First-principles data

## UWO4F4, two-dimensional crystal
SOGGA results
calculated bandgap energy: 0.00 eV

## CdZn2SSe2(100) slab (I-4m2), 6.0 Å film
LDA results
calculated bandgap energy: 1.75 eV

## ScGe2 (Fddd)
HISS results
calculated bandgap energy: 0.00 eV
lab value: ScGe2 (Cmcm): band gap = 0 eV (a metal, no gap)

## Ta5Au(100) slab (Cmmm), 3.4 Å film
HSE06 results
calculated bandgap energy: 0.00 eV

## Ti5NbAl6 (Immm)
PBEsol results
calculated bandgap energy: 0.00 eV

## ZrTaAg(100) slab (P4/nmm), 8.5 Å film
TASK results
calculated bandgap energy: 0.00 eV

## MgLaSn (P4/nmm), (100) surface, 18.4 Å film
HISS results
calculated bandgap energy: 0.00 eV

## chalcopyrite ZnSnN2
HSE06 results
calculated bandgap energy: 1.23 eV

## K2Pd2CoS4 (Fmmm)
HSE06 results
calculated bandgap energy: 1.60 eV

## SnSSe (P2/m)
PBEsol+D3(BJ) results
calculated bandgap energy: 0.85 eV
lab value: SnSSe (alloy, P-3m1): band gap = 1.59 eV (nanostructure, diffuse reflectance)

## PbInGaO4 (Imma)
DD-r²SCANH results
calculated bandgap energy: 2.99 eV

## Zr3Se, (110)-oriented film, about 8 Å thick
mTASK results
calculated bandgap energy: 0.00 eV

## Pd3NiCu2(110) slab (P4/mmm), 4.1 Å film
HSE06 results
calculated bandgap energy: 0.00 eV

## La2AlSi (P21/m)
WC results
calculated bandgap energy: 0.00 eV

## Ir5Rh4 (Immm)
HISS results
calculated bandgap energy: 0.00 eV

## Mg2CuAl(110) slab (P4mm), 6.4 Å film
r2SCAN results
calculated bandgap energy: 0.00 eV